First-principles data

Formula  Symmetry  Method  Volume [Å³ per atom]  experiment
Co3O4  Fd-3m  rVV10  9.7  volume = 9.43 Å³/atom (296 K, diffraction)
alpha-TeO2  P41212  r2SCAN+D3  14.7  volume = 14.66 Å³/atom (diffraction)
cubic silicon tetraiodide  Pa-3  PBE+D3  41.0  volume = 42.98 Å³/atom (diffraction)
orthorhombic neodymium gallate  -  HSEsol  11.3  volume = 11.44 Å³/atom (diffraction)
half-Heusler NiHoSb  -  r2SCANh  20.6  volume = 20.74 Å³/atom (diffraction)
orthorhombic cesium triborate  P212121  r2SCAN+D4  13.4  volume = 13.35 Å³/atom (diffraction)
C14 Laves phase Cr2Ti  -  PBE+D3  13.0  volume = 14.05 Å³/atom (diffraction)
CeRu4Sb12  Im-3  DFT (LDA)  22.8  -
monoclinic V2Ba2Te2O11  P21/m  DFT (LDA)  15.2  volume = 16.18 Å³/atom (293 K, diffraction)
hexagonal titanium silicon carbide  P63/mmc  revTPSS  11.9  volume = 11.96 Å³/atom (diffraction)
perovskite KCuF3  I4/mcm  DFT (LDA)  12.0  volume = 13.48 Å³/atom (diffraction)
monoclinic InKSe2  C2/c  DFT (PBE)  33.5  volume = 31.17 Å³/atom (diffraction)